Experimentally, IF5 (C2/c) at ambient pressure has a volume of 15.91 Å³/atom (diffraction). We ran PET-OMAD-S+D3(BJ) (machine-learned potential) on IF5 in #36 (under 4 GPa) and found that its average volume per atom is 13.8 Å^3/atom.
When Co3NiCu2 in #38 is calculated with MACE-MPA-0 (machine-learned potential), the G_VRH is 85.82 GPa, the aggregate Young's modulus Y (VRH) is 221.0 GPa, the ν_VRH is 0.287, the polycrystalline P-wave velocity is 5.685 km/s, the aggregate shear-wave velocity VS is 3.105 km/s and the elastic Debye temperature θD is 459.8 K.
We ran GGA-PBEsol on Co2NiGe3 in #123 and found that its enthalpy of formation is -0.11 eV/atom.
We ran GGA-PBEsol on Cd3MnS3Se in #38 ((001) in-plane biaxial strain of -1%) and found that its unit-cell edge length a is 4.078 Å, its length of lattice vector b is 8.140 Å, its unit-cell parameter c is 11.78 Å, its calculated density is 4.818 g/cm³, its average nearest-neighbor distance is 2.476 Å and its distance from sulfur to the closest atom in its first coordination shell is 2.403 Å.
When Ag2CdSiS4 in #31 is calculated with PET-OMAD-S (machine-learned potential), the average volume per atom is 21.5 Å^3/atom.
In experiments on unstrained CaTiO3 (perovskite, Pnma), the band gap is 3.49 eV (commercial sample). When tetragonal CaTiO3 (uniaxial strain ∥ [110]: -0.75%) is calculated with r2SCAN meta-GGA, the computed VBM–CBM gap is 2.77 eV.
We ran GGA-PBEsol on CdZn5S4Te2 in #146 (remark: without LO-TO splitting) and found that its highest phonon wavenumber at q = 0 (without LO–TO splitting) is 315 cm⁻¹.
When AgCu2GaTe4 in #121 is calculated with DFT-LDA, the DOS within ~0.2 eV of EF is 0.609 states/eV per atom.
We ran GGA-PBEsol on RbKIn2P2O in #107 and found that its enthalpy of formation is -0.55 eV/atom.
We ran PBE0-1/3 on Ag2SnSe2Te in #36 (under 0.5 GPa) and found that its computed direct band gap is 2.117 eV.
We ran r2SCAN+D3(BJ) on SbN9 in #148 (under 0.5 GPa) and found that its average volume per atom is 13.7 Å^3/atom.
When C5H8N4O4 in #9 (under 2 GPa) is calculated with rVV10, the conduction-band effective mass is 3.75 m_e.
When Au2CuIn in #59 is calculated with HSE06 hybrid DFT (remark: doubtful: it includes the strain energy of another functional's geometry), the enthalpy of formation is -0.15 eV/atom.
As measured, WS2 (P63/mmc) has a band gap of 1.35 eV (2H, single crystal, 300 K, indirect, optical absorption). When 2H-WS2 is calculated with MVS, the computed VBM–CBM gap is 1.29 eV.
Experimentally, unstrained ZnS (10-layer polytype, P63mc) has a volume of 19.76 Å³/atom (diffraction). When 6H-ZnS in P63mc (-1% biaxial strain in the (10-10) plane) is calculated with vdW-DF, the average volume per atom is 21.4 Å^3/atom.
We ran r2SCAN meta-GGA on Zr3AlN in Cmcm (+3% uniaxial strain along [001]) and found that its average volume per atom is 17.8 Å^3/atom.
When Ga4Al3Sb4As3 in #160 is calculated with PET-OMAD-S (machine-learned potential), the average volume per atom is 26.1 Å^3/atom.
When Cd5S3Se2 in #71 is calculated with vdW-DF-cx, the computed VBM–CBM gap is 0.00 eV.
We ran LAK on TaFe6Al in #123 and found that its magnetic moment per atom is 1.58 μ_B/atom.
We ran optB88-vdW on PbSn2ZnTe4 in #99 and found that its DOS within ~0.2 eV of EF is 0.148 states/eV per atom.
When Mn3Pt in #221 (parallel (FM) spin order) is calculated with r2SCAN meta-GGA (remark: doubtful), the magnetic moment per atom is 3.07 μ_B/atom.
When HgSnBi2 in Fm-3m (at 4.5 GPa) is calculated with GGA-PBEsol, the average volume per atom is 25.8 Å^3/atom.
When PdNi2Ge4 in #166 is calculated with GAM, the average volume per atom is 15.9 Å^3/atom.
We ran r2SCAN meta-GGA on Pb3Hg4Se2Te5 in #160 and found that its directionally averaged hole effective mass (harmonic mean) is 0.144 m_e.
We ran LAK on MoPt3Co2 in P-6m2 and found that its DOS within ~0.2 eV of EF is 0.875 states/eV per atom, its spin polarization near the Fermi level is -39.23 % and its maximum local spin moment is 2.207 μB.
We ran r2SCAN+D3(BJ) on C4H12F4O2Se2Sn2 in #2 (under 0.5 GPa) (remark: without LO-TO splitting) and found that its highest phonon wavenumber at q = 0 (without LO–TO splitting) is 3180 cm⁻¹.
We ran HSE06 hybrid DFT on ZrTi2S in #63 and found that its enthalpy of formation is -0.98 eV/atom.
We ran r2SCAN+rVV10 on PtTaNbTe6 in #8 ((001) in-plane biaxial strain of +3%) and found that its DOS within ~0.2 eV of EF is 0.245 states/eV per atom, its strain energy Es is 10.29 meV/atom and its mean biaxial stress (tension positive) is 1.896 GPa.
We ran GGA-PBEsol on Pd2NiIn4 in R-3m (remark: without LO-TO splitting) and found that its highest phonon wavenumber at q = 0 (without LO–TO splitting) is 208 cm⁻¹.
We ran r2SCAN meta-GGA on Rh3CuAl4 in P4/mmm and found that its calculated density is 7.588 g/cm³, its average nearest-neighbor distance is 2.572 Å, its unit-cell edge length a is 2.962 Å, its unit-cell parameter c is 11.98 Å and its ⟨dNN⟩ (Cu site, 8-fold coordination) is 2.562 Å.
When Ce2PdGe in P21/m is calculated with MACE-MPA-0 (machine-learned potential) (remark: without LO-TO splitting), the highest phonon wavenumber at q = 0 (without LO–TO splitting) is 144 cm⁻¹.
When MoPd7 in #187 is calculated with HSE06 hybrid DFT, the computed VBM–CBM gap is 0.00 eV.